Formula	Symmetry	Case	Method	Result	measured
niobium tetrachloride	C2/m	Br replacing Cl (site 1 of 3), substitution level 1/24	PBE+D3(BJ)	cell length a 11.79 angstrom; cell parameter along the b axis 6.822 angstrom; lattice parameter c 8.196 angstrom; average bond length at the dopant site (2 nearest neighbors) 2.669 angstrom; per-atom volume change ΔV/V_0 0.889 %	-
Ga3P2As	Imm2	-	DFT-PBEsol	cell length a 3.898 angstrom; cell parameter along the b axis 11.69 angstrom; lattice parameter c 5.510 angstrom; ρ_calc 4.577 g/cm³; mean distance to the closest neighbouring atom 2.369 angstrom; shortest interatomic distance 2.356 angstrom	-
fluorite-type Al2Cu	Fm-3m	-	DFT-PBEsol	cell length a 5.721 angstrom; ρ_calc 4.169 g/cm³; mean distance to the closest neighbouring atom 2.477 angstrom; shortest interatomic distance 2.477 angstrom	Al2Cu (C16, I4/mcm): density 4.357 g/cm³
intermetallic TaIrCo2	P4/mmm	Ag replacing Ir, substitution level 1/8	DFT-PBE	cell length a 3.783 angstrom; lattice parameter c 3.692 angstrom; average bond length at the dopant site (12 nearest neighbors) 2.685 angstrom; per-atom volume change ΔV/V_0 0.484 %	-
BaAlGe	P-6m2	-	DFT-r2SCAN	cell length a 4.349 angstrom; lattice parameter c 5.207 angstrom	a = 4.351, c = 5.14 Å (experimental lattice constant quoted from Evans et al.)
gallium aluminum nitride Ga2AlN3	P6_3mc	-	DFT-PBEsol	cell length a 3.159 angstrom; lattice parameter c 15.38 angstrom	-
barium monosilicide	Cmcm	-	DFT-r2SCAN	cell length a 5.067 angstrom; cell parameter along the b axis 12.03 angstrom; lattice parameter c 4.149 angstrom; ρ_calc 4.345 g/cm³; mean distance to the closest neighbouring atom 2.956 angstrom; shortest interatomic distance 2.495 angstrom	a = 5.028, b = 11.929, c = 4.131 Å (diffraction, on the paper's own axes), density 4.433 g/cm³ (X-ray)
Y2ScAlN4	R-3m	C substituting for N (next to 3 Al and 3 Y), 1 in 16	DFT (LDA)	cell length a 3.243 angstrom; lattice parameter c 31.14 angstrom; average bond length at the dopant site (6 nearest neighbors) 2.292 angstrom; per-atom volume change ΔV/V_0 0.777 %	-
GaNO4	I-4	-	DFT-PBEsol	cell length a 4.535 angstrom; lattice parameter c 6.457 angstrom	-
W2AlN	P63/mmc	B substituting for N, 1 in 8	DFT-PBE	cell length a 2.858 angstrom; lattice parameter c 14.77 angstrom; average bond length at the dopant site (6 nearest neighbors) 2.173 angstrom; per-atom volume change ΔV/V_0 0.688 %	-
magnesium cadmium zinc oxide Mg2CdZn2O5	Cm	Y replacing Mg (site 2 of 2), 16.7% Y doping	DFT-r2SCAN	cell length a 10.99 angstrom; cell parameter along the b axis 3.345 angstrom; lattice parameter c 8.212 angstrom; average bond length at the dopant site (4 nearest neighbors) 2.143 angstrom; per-atom volume change ΔV/V_0 3.688 %	-
hafnium indium carbide MAX phase	-	B replacing C, 25% B doping	DFT-r2SCAN	cell length a 3.332 angstrom; lattice parameter c 14.85 angstrom; average bond length at the dopant site (6 nearest neighbors) 2.310 angstrom; per-atom volume change ΔV/V_0 1.783 %	-
Hf2CN	Pm	-	DFT-r2SCAN	cell length a 5.605 angstrom; cell parameter along the b axis 3.239 angstrom; lattice parameter c 7.921 angstrom; β angle of the conventional unit cell 90.01 deg	-
Ga2TeSe	-	2D slab	DFT-PBEsol	cell length a 3.902 angstrom; mean distance to the closest neighbouring atom 2.496 angstrom; thickness d from the bottommost to the topmost atom 4.872 angstrom; mean separation ⟨d⟩ between gallium and its 4 closest neighbors 2.531 angstrom	-
intermetallic Mn2PtNi5	P4/mmm	Cu replacing Ni (next to 4 Mn and 8 Ni), 20% Cu doping	DFT-r2SCAN	cell length a 3.678 angstrom; lattice parameter c 7.109 angstrom; average bond length at the dopant site (12 nearest neighbors) 2.544 angstrom; per-atom volume change ΔV/V_0 1.049 %	-
InGa3Se2S2	P3m1	Si replacing Ga (next to 1 In and 3 Se), substitution level 1/12	PBE+D3(BJ)	cell length a 3.764 angstrom; lattice parameter c 15.73 angstrom; average bond length at the dopant site (4 nearest neighbors) 2.437 angstrom; per-atom volume change ΔV/V_0 -0.262 %	-
hafnium niobium carbide Hf3Nb3C5	Cm	B replacing C (site 1 of 3), 20% B doping	DFT-PBE	cell length a 5.621 angstrom; cell parameter along the b axis 9.747 angstrom; lattice parameter c 5.621 angstrom; average bond length at the dopant site (6 nearest neighbors) 2.306 angstrom; per-atom volume change ΔV/V_0 1.638 %	-
magnesium fluoride	Imma	Cu replacing Mg, substitution level 1/8	DFT-PBE	cell length a 3.893 angstrom; cell parameter along the b axis 6.557 angstrom; lattice parameter c 8.648 angstrom; average bond length at the dopant site (5 nearest neighbors) 2.010 angstrom; per-atom volume change ΔV/V_0 -1.229 %	-
PbGeSi14	P-42m	-	DFT-PBEsol	cell length a 5.533 angstrom; lattice parameter c 11.07 angstrom	-
TiMoN2	P-6	In substituting for Mo (site 1 of 3), 1 in 9	DFT-r2SCAN	cell length a 5.102 angstrom; lattice parameter c 5.711 angstrom; average bond length at the dopant site (6 nearest neighbors) 2.231 angstrom; per-atom volume change ΔV/V_0 1.837 %	-
Ir3Pt	Cmmm	Zn substituting for Pt, 1 in 8	DFT-PBE	cell length a 5.495 angstrom; cell parameter along the b axis 7.775 angstrom; lattice parameter c 2.757 angstrom; average bond length at the dopant site (12 nearest neighbors) 2.734 angstrom; per-atom volume change ΔV/V_0 -0.353 %	-
gallium aluminum nitride Ga3Al2N5	I-4m2	-	DFT-PBE	cell length a 3.178 angstrom; lattice parameter c 22.40 angstrom	-
InSbSeTe2	R3m	-	PBE+D3(BJ)	cell length a 4.170 angstrom; lattice parameter c 28.64 angstrom; ρ_calc 6.592 g/cm³; mean distance to the closest neighbouring atom 2.894 angstrom; mean interlayer spacing ⟨d⟩ 9.546 angstrom	-
tungsten molybdenum sulfide WMoS4	P-6m2	Cl replacing S (next to 3 Mo), 25% Cl doping	r²SCAN+D3(BJ)	cell length a 3.156 angstrom; lattice parameter c 12.66 angstrom; average bond length at the dopant site (3 nearest neighbors) 2.563 angstrom; per-atom volume change ΔV/V_0 1.660 %	-
Nb2C	P-3m1	-	DFT-PBE	cell length a 3.131 angstrom; lattice parameter c 4.981 angstrom; ρ_calc 7.766 g/cm³; mean distance to the closest neighbouring atom 2.194 angstrom; shortest interatomic distance 2.194 angstrom	a = 3.128, c = 4.974 Å (Mo2C type, pseudohexagonal), density 7.86 g/cm³ (Mo2C type, pycnometer)
K2PtS2	Immm	-	DFT (LDA)	cell length a 3.583 angstrom; cell parameter along the b axis 6.865 angstrom; lattice parameter c 9.170 angstrom; ρ_calc 4.968 g/cm³; mean distance to the closest neighbouring atom 2.673 angstrom; shortest interatomic distance 2.344 angstrom	a = 3.59 Å (diffraction, on the paper's own axes)
TaWSe2Te2	P3m1	-	r²SCAN+D3(BJ)	cell length a 3.491 angstrom; lattice parameter c 13.54 angstrom	-
niobium titanium oxide NbTi3O8	Pmm2	-	DFT-r2SCAN	cell length a 3.858 angstrom; cell parameter along the b axis 6.075 angstrom; lattice parameter c 8.947 angstrom	-
intermetallic Co6Pd	C2/m	-	DFT-PBEsol	cell length a 7.925 angstrom; cell parameter along the b axis 3.539 angstrom; lattice parameter c 5.602 angstrom; ρ_calc 9.818 g/cm³; mean distance to the closest neighbouring atom 2.420 angstrom; β angle of the conventional unit cell 97.97 deg	-
Pb4Zn2SeTe5	Pm	-	DFT-PBE	cell length a 7.768 angstrom; cell parameter along the b axis 4.457 angstrom; lattice parameter c 12.30 angstrom; β angle of the conventional unit cell 104.1 deg	-
titanium vanadium aluminum carbide TiV3Al2C2	P3m1	Ge replacing Al (next to 6 Al and 6 V), substitution level 1/8	DFT-r2SCAN	cell length a 2.924 angstrom; lattice parameter c 13.21 angstrom; average bond length at the dopant site (12 nearest neighbors) 2.809 angstrom; per-atom volume change ΔV/V_0 -0.281 %	-
Ru5Rh2	C2/m	Ir substituting for Rh, 1 in 10	DFT-r2SCAN	cell length a 8.882 angstrom; cell parameter along the b axis 2.677 angstrom; lattice parameter c 8.050 angstrom; average bond length at the dopant site (12 nearest neighbors) 2.688 angstrom; per-atom volume change ΔV/V_0 0.100 %	-